DFT results

Formula  Space group  Case  Theory  Remark  Volume [Å³ per atom]  experiment
GeTiO₄  Cmmm  -  DFT-r2SCAN  -  10.0  -
SnIn₂Ag  Cmmm  -  PET-OMat-S (machine-learned potential)  doubtful: it relaxed to a cell whose proportions differ from the given one's by over 8%  25.1  -
rock-salt rubidium iodide  -  at 4.5 GPa  PET-OMAD-S (machine-learned potential)  -  38.6  RbI (Fm-3m) at ambient pressure: volume 49.21 Å³/atom (diffraction)
MoN  P63/mmc  -1.6% biaxial strain in the (0001) plane  DFT-r2SCAN  -  9.8  unstrained MoN (P63mc): volume 10.01 Å³/atom (diffraction)
HgCdS₂  P-6m2  -  DFT (LDA)  -  25.5  -
AgRu  P-6m2  -  RPBE  -  16.4  -
kochkarite (PbBi4Te7)  P-3m1  +0.8% uniaxial strain along [11-20]  PBE+D3(BJ)  -  33.7  -
Si₂GeO₆  C222  -  DFT-PBEsol  -  14.7  -
rock-salt silver monochloride  Fm-3m  +1.6% [001] uniaxial strain  DFT-PBE  -  22.1  unstrained AgCl (Fm-3m): volume 21.33 Å³/atom (diffraction)
RuNiSi4  R-3m  at 4 GPa  SevenNet-0 (machine-learned potential)  -  13.9  -
cubic perovskite YAlO3  Pm-3m  at 15 GPa  DFT (LDA)  -  9.2  YAlO3 (P63/mmc) at ambient pressure: volume 12.34 Å³/atom (diffraction)
Zr2Co2PSb  R3m  at 4.5 GPa  SevenNet-l3i5 (machine-learned potential)  -  17.1  -
Co2NiAg  R3m  -  DFT-PBEsol  -  12.1  -
GeBr4  P-43m  -  rev-vdW-DF2  -  35.1  GeBr4 (P21/c): volume 34.68 Å³/atom (93 K, diffraction)
germanium(IV) selenide (GeSe₂)  P-3m1  -  DFT (LDA)  -  21.6  -
perovskite caesium cadmium fluoride  -  -0.8% isotropic strain within the (001) plane  DFT-PBE  -  18.8  -